formula, space group, case, method, remark, result, expt.
YZrCu2Ge2, P-6m2, -, r2SCAN+SOC, -, volume 17.8 Å³/atom, -
Cd2Hg2ZnSe5, "Cm, #8", (001)-plane biaxial strain: -1.5%, HSE06, -, volume 27.5 Å³/atom, -
In4PAsSb2, R3m, at 2 GPa, r2SCAN, -, volume 30.0 Å³/atom, -
In2Al3N4Sb, "R3m, #160", -, SevenNet-l3i5 (machine-learned potential), doubtful: it relaxed to a cell whose proportions differ from the given one's by over 8%, elastic constant C44 26.60 GPa; Poisson's ratio (Hill average) 0.327; longitudinal speed of sound in a polycrystal 5.258 km/s; transverse speed of sound in a polycrystal 2.664 km/s; elastic Debye temperature 357.5 K, -
Al2GaN3, "R3, #146", -, HSE06, -, calculated band gap 4.72 eV, "Al2GaN3 (alloy, P63mc): band gap 4.87 eV (film, optical transmittance and reflectance)"
ScInN2, "P4/nmm, #129", -, HSE06, -, electron effective mass 0.35 m_e, -
CsI, P63/mmc, -, MS0, -, energy relative to the CsCl type structure 37.28 meV/atom, -
MgZnGeSe4, I-4, on the lattice of ZnCdGeSe4, r2SCAN+D3(BJ)-ATM, -, calculated smallest direct gap 2.326 eV, -
ZnN6, C2, -1.6% biaxial strain in the (001) plane, r2SCAN, -, "energy relative to the unstrained cell 1.126 meV/atom; mean in-plane stress, positive in tension -0.813 GPa", -
Rb2Sn2PSb, "P3m1, #156", -, HSE06, without LO-TO splitting, highest zone-center phonon 271 cm-1, -
CsLiMgS2, "I-4m2, #119", -, r2SCAN, -, electron effective mass 0.46 m_e, -
ZrSi2C3, "Imm2, #44", -, TASK, -, electron effective mass 0.34 m_e, -
C4O6, "P21/c, #14", -, rVV10, -, lowest optical phonon at the zone centre (negative if imaginary) -165.8 cm⁻¹, -
Nb3V2Cr, "Cmmm, #65", (001)-plane biaxial strain: +1.2%, rMS-RPBEl, doubtful: it relaxed to a cell whose proportions differ from the given one's by over 8%, volume 15.5 Å³/atom, -
CuO, P42/mmc, +3% biaxial strain in the (100) plane, vdW-DF-cx, -, volume 11.2 Å³/atom, unstrained CuO (C2/c): volume 10.13 Å³/atom (diffraction)
Zn2PbSiSbP3, "P1, #1", -, r2SCAN, -, density 5.184 g/cm³; mean distance to the nearest neighbour 2.379 Å; lattice constant a 5.711 Å; lattice constant b 5.726 Å; lattice constant c 6.948 Å; mean distance from the Pb site to its 4 nearest neighbours 2.677 Å, -
TiAuAl2, "P4/mmm, #123", -, SevenNet-0 (machine-learned potential), -, formation energy -0.51 eV/atom, -
BaAg2AlS4, I222, -, PET-OMAD-S (machine-learned potential), -, bulk modulus 56 GPa, -
Sr2PdH4, "I4/mmm, #139", using the Ca2PdH4 cell parameters, HSE06, -, lowest optical phonon at the zone centre (negative if imaginary) 115.0 cm⁻¹, -
SnTi2S6, "C2/m, #12", using the SnTi2Se6 cell parameters, rVV10, -, lowest optical phonon at the zone centre (negative if imaginary) -34.67 cm⁻¹, -
BaCaMo4O8, "Amm2, #38", -, v2-sregTM, -, density of states within about 0.4 eV of the Fermi level 0.318 states/eV per atom, -
BaSrGe4P4, "P2/m, #10", -, rVV10, -, formation energy -0.45 eV/atom, -
CaNi2As2, I4/mmm, on the lattice of CaRu2As2, HSE06, -, calculated band gap 0.00 eV, "unstrained CaNi2As2 (I4/mmm): band gap 0 eV (a metal, no gap)"
CaCo2Si2, "I4/mmm, #139", +3% axial strain in the [110] direction, MACE-MPA-0 (machine-learned potential), -, volume 15.3 Å³/atom, -